## B1 magnesium selenide, +1.2% uniaxial strain parallel to [001]
PBEsol+D3 results
volume: 20.4 Å3/atom

## In₂CdZr in P4/mmm
r2SCAN meta-GGA results
volume: 21.6 Å3/atom

## CdAl₂O₄ (cadmium aluminate) in P-42m
r2SCAN meta-GGA results
volume: 13.1 Å3/atom

## A15 AuV₃
DFT-LDA results
volume: 13.5 Å3/atom
expt.: AuV3 (Pm-3m): volume 15.57 Å³/atom (diffraction)

## Mg₂BaO₃ in Immm
PET-OMAD-S (machine-learned potential) results
volume: 13.2 Å3/atom

## CaNiN in P42/mmc
HSE12s results
volume: 14.5 Å3/atom
expt.: volume 14.98 Å³/atom (diffraction)

## Ga₃PdMg₂ in Pmm2
HSE06 hybrid DFT results
volume: 17.6 Å3/atom

## In₃As₂ in R-3m
r2SCAN meta-GGA results
volume: 24.3 Å3/atom

## PbSn₃Co₂ in Fmm2, under an applied pressure of 8 GPa
DFT (PBEsol) results
volume: 17.2 Å3/atom

## SiGe₃ in R3m, +1.5% biaxial strain parallel to (0001)
MACE-MPA-0 (machine-learned potential) results
volume: 23.0 Å3/atom

## InAlPtBa in Cm
DFT (PBEsol) results
volume: 26.0 Å3/atom

## FeRh3Al2 in P4/mmm, -3% uniaxial strain along [100]
optPBE-vdW results
volume: 13.5 Å3/atom

## MgNaAs in P4/nmm
HSE06 hybrid DFT results
volume: 22.9 Å3/atom
expt.: volume 23.18 Å³/atom (diffraction)

## ZnBa in Pm-3m
r2SCAN meta-GGA results
volume: 34.0 Å3/atom

## AlBN2 in R3m, at 15 GPa
DFT (PBEsol) results
volume: 7.7 Å3/atom

## Zn₃Hg₂S₂Te₃ in Imm2, +2% uniaxial strain parallel to [100]
HSE12+SOC results
volume: 27.4 Å3/atom

## MgCdZn2O4 in I-42m
r2SCAN meta-GGA results
volume: 12.8 Å3/atom

## AuAlOSe in Cmme
HSE06 hybrid DFT results
volume: 15.8 Å3/atom

## IBr (iodine monobromide) in P2₁/c
rVV10 results
volume: 36.5 Å3/atom

## Ga₄BAs₅ in R3m, +1% uniaxial strain parallel to [11-20]
DFT (PBEsol) results
volume: 20.9 Å3/atom

## CuCNS in P6₃mc, +0.5% biaxial strain parallel to (10-10)
DFT (PBEsol) results
volume: 16.7 Å3/atom
expt.: unstrained CuCNS (Pbca): volume 16.53 Å³/atom (diffraction)

## Mg4InGaBi2N8 in Pm
MACE-MPA-0 (machine-learned potential) results
volume: 14.7 Å3/atom

## α-tin monosulfide in Pnma, -2.4% biaxial strain parallel to (010)
PET-OMat-S (machine-learned potential) results
volume: 24.8 Å3/atom
expt.: unstrained SnS (Pnma): volume 24.31 Å³/atom (diffraction)

## ScNbO₄ (scandium niobate) in C2/m
r2SCAN+D3(BJ)-ATM results
volume: 13.6 Å3/atom